First-principles data

Q: What does vdW-DF3-opt1 give for monoclinic AsSCl in P2$_1$/m?
A: The calculated band-gap energy is 1.22 eV.

Q: What does DFT-HSE06 give for HfCr2 in Fd-3m?
A: The calculated band-gap energy is 0.00 eV.

Task: estimate the DD-r²SCANH result for orthorhombic Sr$_2$CaSb$_2$ in Cmc2$_1$.
Answer: calculated band-gap energy 2.03 eV

Task: estimate the HSE12s result for MnPtNi4 in Cmmm (-0.75% uniaxial strain along [100]).
Answer: calculated band-gap energy 0.00 eV

Task: estimate the DD-RSH-CAM result for rhombohedral sodium lutetium sulfide in R$\bar{3}$m (biaxial ε$_∥$ = +1.5%, (0001) plane).
Answer: calculated band-gap energy 4.17 eV

Task: estimate the HSE06+D3 result for gamma′-gallium(II) selenide (biaxial ε$_∥$ = -1.5%, (0001) plane).
Answer: calculated band-gap energy 2.16 eV
In experiments on unstrained GaSe (P-6m2), the band gap is 1.99 eV (band-edge photoluminescence peak).

Task: estimate the optB86b-vdW result for AuAsTe4 in C2/m.
Answer: calculated band-gap energy 0.00 eV

Task: estimate the DFT-PBEsol result for Ba3Bi2 in P-3m1 (remark: doubtful: the gap is so narrow that the bands may be crossed or inverted).
Answer: calculated band-gap energy 0.10 eV

Task: estimate the DFT (LDA) result for hexagonal CaLiAl in P$\bar{6}$2m (in the CaMgAl lattice).
Answer: calculated band-gap energy 0.00 eV

Task: estimate the LMBJ result for antiperovskite Sr$_3$SnO in Pm$\bar{3}$m (remark: doubtful: the gap is so narrow that the bands may be crossed or inverted).
Answer: calculated band-gap energy 0.11 eV

Task: estimate the rev-vdW-DF2 result for orthorhombic Pt$_3$Cd in Cmmm (in the Pt$_3$In lattice).
Answer: calculated band-gap energy 0.00 eV

Q: What does r²SCANh give for rhombohedral ordered MgS$_{0.5}$Te$_{0.5}$ in R3m?
A: The calculated band-gap energy is 2.57 eV.

Q: What does WC give for monoclinic ordered Al$_{0.25}$In$_{0.25}$Ga$_{0.5}$P$_{0.75}$As$_{0.25}$ in Cm?
A: The calculated band-gap energy is 1.13 eV.

Q: What does HISS+SOC give for tetragonal zinc telluride in P4$_2$/mnm?
A: The calculated band-gap energy is 2.38 eV.
In experiments on ZnTe (cubic, F-43m), the band gap is 2.26 eV (300 K).

Q: What does DFT-HSE06 give for monoclinic ordered In$_{0.5}$Al$_{0.25}$Ga$_{0.25}$O in C2?
A: The calculated band-gap energy is 0.00 eV.

Q: What does HSE06+D3(BJ) give for trigonal WTa$_2$S$_5$Te in P3m1?
A: The calculated band-gap energy is 0.00 eV.

Q: What does MN15-L give for trigonal SrZn$_2$F$_6$ in P$\bar{3}$1m (under uniaxial strain of +2% in the [1$\bar{1}$00] direction, other dimensions fixed)?
A: The calculated band-gap energy is 4.57 eV.

Task: estimate the DFT-HSE06 result for tetragonal LaAuAs in I4$_1$md.
Answer: calculated band-gap energy 0.00 eV

Q: What does DFT-r2SCAN give for cubic Pd$_2$Al$_3$Sn in Pn$\bar{3}$m?
A: The calculated band-gap energy is 0.00 eV.

Q: What does DFT-PBEsol give for orthorhombic stannic oxide in Pbca (+1.5% biaxial strain parallel to (001), zero out-of-plane strain)?
A: The calculated band-gap energy is 0.55 eV.
In the lab, unstrained SnO2 (rutile, P42/mnm) shows a band gap of 3.5 eV.

Q: What does evGW0@r²SCAN give for Ba3Sr3S2Se4 in C2?
A: The calculated band-gap energy is 3.53 eV.

Task: estimate the DFT-HSE06 result for delafossite silver aluminum oxide in R$\bar{3}$m (external pressure of 1.5 GPa).
Answer: calculated band-gap energy 2.89 eV
Experiment gives AgAlO2 (3-layer polytype, R-3m) at ambient pressure a band gap of 3.2 eV (powder, diffuse reflectance).

Q: What does DFT-PBEsol give for hexagonal Ba$_2$SrZr$_3$O$_9$ in P6$_3$/mmc?
A: The calculated band-gap energy is 3.14 eV.

Task: estimate the N12 result for MoRu in Pmma.
Answer: calculated band-gap energy 0.00 eV
In experiments on Mo0.5Ru0.5 (alloy), the band gap is 0 eV (a metal, no gap).

Task: estimate the DFT-HSE06 result for trigonal ZnTiTeO$_6$ in P312.
Answer: calculated band-gap energy 3.78 eV

Q: What does DFT-r2SCAN give for trigonal SrSnSO$_6$ in P312?
A: The calculated band-gap energy is 3.53 eV.

Task: estimate the HISS result for hexagonal Zr$_3$Ru$_2$NiGa$_3$ in P$\bar{6}$2m.
Answer: calculated band-gap energy 0.00 eV

Q: What does RS-DDH give for orthorhombic ordered Cs$_{0.5}$Rb$_{0.5}$LiHgSe$_2$ in Cmm2 (in the CsRbLi$_2$Hg$_2$Te$_4$ lattice)?
A: The calculated band-gap energy is 3.44 eV.

Task: estimate the DFT-r2SCAN result for tetragonal barium triselenide in P$\bar{4}$2$_1$m.
Answer: calculated band-gap energy 1.33 eV
Experimentally, it has a band gap of 1.6 eV (powder, optical absorption edge).

Q: What does DFT-HSE06 give for triclinic ordered Cs$_{0.25}$Rb$_{0.75}$HSe in P1 (under uniaxial strain of -3% in the [100] direction, other dimensions fixed)?
A: The calculated band-gap energy is 3.67 eV.

Q: What does rVV10 give for monoclinic PNO$_2$Cl$_6$ in C2/m?
A: The calculated band-gap energy is 0.86 eV.

Task: estimate the WC result for orthorhombic Ca$_3$SnF$_2$ in Cmcm (biaxial ε$_∥$ = -0.8%, (001) plane).
Answer: calculated band-gap energy 0.95 eV